Computed values

When Ca2CdAs2 (Cmc21) is measured, the band gap is 1.0 eV (UV/vis absorption). When Ca2CdAs2 (Cmc21) is calculated with HSE06+D3, the calculated direct gap Eg^dir is 1.60 eV, the bandgap calculated with spin–orbit coupling (SOC) is 1.43 eV, the ρ is 4.79 g cm⁻³ and the decomposition energy (negative if stable) is -40 meV/atom. We ran r²SCAN on CrVO4-type FeVO4 and found that its magnetic moment per atom is 0.00 μB per atom. As measured, LiGaSi (F-43m) has a volume of 18.83 Å³/atom (diffraction). When half-Heusler LiGaSi is calculated with HSEsol, the mean atomic volume is 16.4 Å³ per atom. When scandium tin nitride (Sc3SnN) (Pm-3m) is calculated with Ziman's formula (on r2SCAN's electron-phonon coupling, with PBEsol's spin-orbit correction), the relative temperature coefficient of the electron-phonon resistivity, d(ln ρ)/dT, at 300 K is 0.395 % per K. We ran r²SCAN on the (10-1) face of magnesium zinc oxide (MgZn3O4) (Cm) and found that its γ_surf is 1.22 J m-2. We ran r²SCAN on La2ZrO5 (Pnma) and found that its formation energy is -3.74 eV per atom. We ran r²SCAN on titanium vanadium carbide (Ti2V3C4) (C2/m) and found that its bulk modulus B0 is 231 GPa. We ran r²SCAN on AgCdGaTe3 (Cm) and found that its maximum directional lattice thermal conductivity at 300 K from the Boltzmann transport equation with r2SCAN is 2.18 W/(m·K). When bismuth nickel telluride (BiNiTe) (Pmn2_1) is calculated with PBEsol, the formation energy is -0.20 eV per atom. We ran r²SCAN on cadmium zinc sulfide (CdZn2S3) (Cmc2_1) and found that its mean atomic volume is 21.3 Å³ per atom. When YPt2 intermetallic (Fd-3m) is calculated with r²SCAN, the spin polarization of the current (negative for minority spin) is 0.00 %, the minimum plasma energy ħω_p over all directions is 3.74 eV, the highest Drude plasma frequency along any direction is 3.74 eV, the ρλ figure of merit is 17.8 10⁻¹⁶ Ω m², the ρλ along the best axis is 17.8 10⁻¹⁶ Ω m² and the resistivity–mean free path product along the least favorable axis is 17.8 10⁻¹⁶ Ω m². When the (111) surface of CaCu4P2 (P21/c) is calculated with r²SCAN, the γ_surf is 0.94 J m-2. When IrPSe4 (P2/m) is calculated with r2SCAN+rVV10, the formation energy is -0.29 eV per atom. We ran anisotropic Eliashberg theory in r2SCAN on InSnTe2 (R-3m) and found that its anisotropic Migdal–Eliashberg critical temperature Tc calculated with r²SCAN is 5.0 K. When KLi2As (Pmmn) is calculated with DD-RSH-CAM with spin-orbit coupling, the calculated minimum direct energy gap less the fundamental gap with the dielectric-dependent range-separated hybrid DD-RSH-CAM is 0.00 eV. We ran derived from AMSET without the carriers' screening of phonons (r2SCAN's bands fitted to HSE06's, with spin-orbit coupling), and from the phonons' Boltzmann equation (r2SCAN+rVV10) on Cs2GeSe3 (C2/m) and found that its peak n-type ZT at 900 K with the lattice thermal conductivity scaled from 300 K is 0.188. We ran r2SCAN+rVV10 on magnesium gallium hydride (MgGaH5) (Pnma) and found that its formation energy is -0.06 eV per atom. When Sc3GeTe2 (R-3m) is calculated with r2SCAN, from the optical spectrum, the free-carrier plasma energy is 2.97 eV. We ran r²SCAN on Co2P-type MnFeP and found that its magnetic moment per atom is 1.33 μB per atom. We ran r²SCAN on L12 YPt3 (Pm-3m) and found that its r2SCAN square-wire resistivity ρ (w = 8 nm, T = 300 K) is 25.9 μΩ-cm. When Gd5C2Cl9 (P2_1/c) is calculated with r²SCAN (remark: without LO-TO splitting), the maximum zone-center phonon frequency (no LO-TO splitting) is 1195 cm-1. We ran r2SCAN+U on FePtSbO6 (P-31c) (remark: without scattering by spins) and found that its BTE-calculated LTC along the a axis at 300 K using r2SCAN+U is 15.41 W/(m·K), its r2SCAN+U phonon thermal conductivity in the b direction at 300 K from the Boltzmann transport equation is 15.41 W/(m·K), its c-axis lattice thermal conductivity at 300 K from the Boltzmann transport equation with r2SCAN+U is 10.10 W/(m·K), its phonon thermal conductivity κph in the direction where it is highest, from the Boltzmann equation with r2SCAN+U at 300 K is 15.41 W/(m·K) and its κl,avg (300 K, isotopically pure, BTE, r²SCAN+U) is 13.74 W/(m·K). When magnesium hafnium nitride (MgHf3N4) (Pm-3m) is calculated with derived from Eliashberg theory (on r2SCAN's linear response, with PBEsol's spin-orbit correction), the depairing current density Jd of the defect-free crystal is 17.8 MA/cm². We ran r²SCAN on the (011) face of zirconium aluminum carbide (Zr3AlC) (Cmcm) and found that its γ_surf is 1.85 J m-2.